First-principles data

| formula | case | theory | remark | result | lab value |
|---|---|---|---|---|---|
| hafnium vanadium oxide (HfVO4) | free-standing 2D crystal | DFT (PBEsol) | doubtful | density of states within about 0.4 eV of the Fermi level 0.473 states/eV per atom; spin polarisation near the Fermi level 99.17 % | - |
| zinc-blende GaSb | - | HSE06 hybrid DFT | - | theoretical band gap 0.28 eV | band gap 0.81 eV (zincblende, 4 K) |